Compound	Space group	Case	Functional	Result	lab value
BAl3N4	Pmm2	-	r2SCAN	volume 9.2 Å³ per atom	-
ScInN2	P4/mmm	+0.75% uniaxial strain along [001]	PET-OMat-S+D3(BJ) (machine-learned potential)	lowest q = 0 optical phonon frequency ν_opt (minus sign if imaginary) 156.9 cm^-1	-
Fe5Ni	Cmmm	+0.75% biaxial strain in the (001) plane	EAM (force field)	total energy per atom referenced to zero strain 1.496 meV/atom; half-trace of the in-plane stress tensor (compression negative) 2.790 GPa	-
Ge2S3Se	P3m1	-	MACE-MPA-0+D3(BJ) (machine-learned potential)	Hill-averaged shear modulus G_H 22.46 GPa; isotropic Young's modulus in the Voigt–Reuss–Hill (VRH) scheme 58.21 GPa; c11 140.8 GPa; c12 57.38 GPa; c13 14.69 GPa; c33 49.12 GPa	-
Cs2SiP2	Ibam	-1.5% uniaxial strain along [010]	PBEsol	length of lattice vector a 7.428 angstrom; b lattice parameter 13.86 angstrom; cell parameter along the c axis 6.145 angstrom; mass per unit volume 3.736 g/cm³; nearest-neighbor distance averaged over all atoms 2.747 angstrom; distance from silicon to the closest atom in its first coordination shell 2.279 angstrom	Cs2SiP2 (Ibam): a = 14.127, b = 7.462, c = 6.196 Å (published cell from J. Less-Common Met. 175, on the paper's own axes)
B2 CsCl	-	+1.5% biaxial strain in the (001) plane	PBE0	theoretical minimum vertical band gap 6.919 eV	unstrained CsCl (Pm-3m): band gap = 8.3 eV
Y2O3	P2_1/m	-	r2SCAN	ΔH_f -3.86 eV per atom	Y2O3 (Ia-3): formation enthalpy = -1907 kJ/mol, or -3.953 eV/atom (298 K)
Ga3AlO6	R3	+2.4% uniaxial strain along [11-20]	SevenNet-l3i5 (machine-learned potential)	volume 9.8 Å³ per atom	-